{"compound": "cubic PbTiO3", "space_group": "Pm-3m", "method": "HSEsol", "calculated smallest valence-to-conduction band gap at the same k-point [eV]": 2.656}
{"compound": "TiSiO4", "space_group": "Cmmm", "method": "hybrid DFT (HSE06)", "calculated smallest valence-to-conduction band gap at the same k-point [eV]": 2.535}
{"compound": "SiO2", "space_group": "P41212", "system": "at 4 GPa", "method": "DFT (r2SCAN)", "calculated smallest valence-to-conduction band gap at the same k-point [eV]": 6.676, "experiment": "SiO2 (P42/mnm) at ambient pressure: optical gap 8.75 eV (single crystal, 290 K, optical absorption threshold)"}
{"compound": "HfGeSi2O8", "space_group": "Pm", "method": "DFT (PBE)", "calculated smallest valence-to-conduction band gap at the same k-point [eV]": 1.839}
{"compound": "LiBSiO4", "space_group": "I-4", "method": "GW (G0W0@PBEsol)", "calculated smallest valence-to-conduction band gap at the same k-point [eV]": 10.02}
{"compound": "Y5InN6", "space_group": "C2/m", "method": "r2SCAN0", "calculated smallest valence-to-conduction band gap at the same k-point [eV]": 3.407}
{"compound": "GaS", "system": "freestanding sheet, +1.6% in-plane uniaxial strain perpendicular to the shortest lattice vector", "method": "HSE06@PBE", "calculated smallest valence-to-conduction band gap at the same k-point [eV]": 3.248}
{"compound": "TaVO5", "space_group": "Pmn21", "method": "DFT (PBE)", "calculated smallest valence-to-conduction band gap at the same k-point [eV]": 1.874}
{"compound": "Sc2GaN3", "space_group": "Immm", "system": "constrained to the Sc2InN3 lattice", "method": "hybrid DFT (HSE06)", "calculated smallest valence-to-conduction band gap at the same k-point [eV]": 2.593}
{"compound": "WO3", "space_group": "Pm-3m", "system": "-0.8% biaxial strain parallel to (110)", "method": "HSEsol", "calculated smallest valence-to-conduction band gap at the same k-point [eV]": 2.760, "experiment": "unstrained WO3 (P21/c): smallest direct gap 3.5 eV (direct optical gap, photoelectrochemical)"}
{"compound": "KLuZr2O6", "space_group": "Pmm2", "method": "PBE0@PBE", "calculated smallest valence-to-conduction band gap at the same k-point [eV]": 6.333}
{"compound": "InN", "space_group": "F-43m", "system": "at 3 GPa", "method": "HSE03", "calculated smallest valence-to-conduction band gap at the same k-point [eV]": 0.288, "experiment": "InN (zincblende, F-43m) at ambient pressure: band gap 0.61 eV (direct)"}